Simulation summary

At the r2SCAN level, Au replacing Zn (Au(Zn)) in stannite ZnCu2SiS4 (1 out of 4) shows a lattice parameter a of 5.272 Å, a lattice parameter c of 10.41 Å, an average distance from the impurity site to the 4 nearest atoms of 2.453 Å and a volumetric strain based on volume per atom of 1.060 %.
According to r2SCAN, TiS (space group P6_3/mmc) has a lattice parameter a of 3.268 Å and a lattice parameter c of 6.415 Å. In the lab, TiS (P63/mmc) shows a = 3.299, c = 6.38 Å (NiAs type).
At the r2SCAN level, Sb replacing Fe (Sb(Fe)) (15-fold site) in eta-Fe5Si3 (1 out of 20) shows a lattice parameter a of 6.787 Å, a lattice parameter c of 4.654 Å, an average distance from the impurity site to the 15 nearest atoms of 2.876 Å and a volumetric strain based on volume per atom of 2.685 %.
According to r2SCAN, C replacing O (C(O)) (5-fold site) in Ru2Ba3KO9 (space group P-3m1) (1 out of 18) (remark: not the ground state) has a lattice parameter a of 5.864 Å, a lattice parameter c of 7.947 Å, a d_avg (doped site to nearest atom) of 1.670 Å and a volumetric strain based on volume per atom of 2.258 %.
At the r2SCAN level, Al2Ga3SbN3As3 (space group P31m) shows a lattice parameter a of 6.101 Å, a lattice parameter c of 6.476 Å, a ρ of 5.184 g/cm3, an average nearest-neighbour interatomic distance of 2.101 Å and a shortest interatomic contact of 1.884 Å.
At the r2SCAN level, C replacing O (C(O)) (site 3 of 4) in Cu3LaBa2O7 (space group P4mm) (1 out of 28) shows a lattice parameter a of 3.949 Å, a lattice parameter c of 11.57 Å, an average distance from the impurity site to the 2 nearest atoms of 1.874 Å and a volumetric strain based on volume per atom of 0.951 %.
According to r2SCAN, Bi substituting for V in a sheet of HfVS2Se2 (1 in 6) has a lattice parameter a of 3.611 Å, a b lattice parameter of 6.230 Å, a z_max − z_min of the atomic positions of 3.185 Å, an average distance from the impurity site to the 6 nearest atoms of 2.812 Å and a relative change in area per atom of 3.570 %.
At the r2SCAN level, YLiFr2At6 (space group I4/mmm) (remark: doubtful: the k-mesh, or the interpolation on it, may be too coarse) shows a lattice parameter a of 8.800 Å and a lattice parameter c of 12.34 Å.
According to r²SCAN+rVV10, LiSO3F (space group C2/m) has a lattice parameter a of 8.433 Å, a b lattice parameter of 7.460 Å, a lattice parameter c of 4.649 Å, a ρ of 2.409 g/cm3, an average nearest-neighbour interatomic distance of 1.538 Å and a conventional unit cell angle β of 92.40 degrees. Experiment gives it a = 8.54, b = 7.62, c = 4.98 Å (crystal structure determination, on the paper's own axes).
At the r2SCAN level, Mn2Zr2CGe2 (space group I4/mmm) shows a lattice parameter a of 3.947 Å and a lattice parameter c of 14.01 Å.
At the r2SCAN level, Mo substituting for Ta in TaPd (space group P4/nmm) (1 in 16) shows a lattice parameter a of 3.289 Å, a lattice parameter c of 6.039 Å, an average distance from the impurity site to the 14 nearest atoms of 2.963 Å and a volumetric strain based on volume per atom of -0.349 %.
According to r2SCAN, Hf substituting for Cu in chalcopyrite CuGaTe2 (space group I-42d) (1 in 8) has a lattice parameter a of 6.094 Å, a lattice parameter c of 12.19 Å, an average distance from the impurity site to the 4 nearest atoms of 2.740 Å and a volumetric strain based on volume per atom of 3.539 %.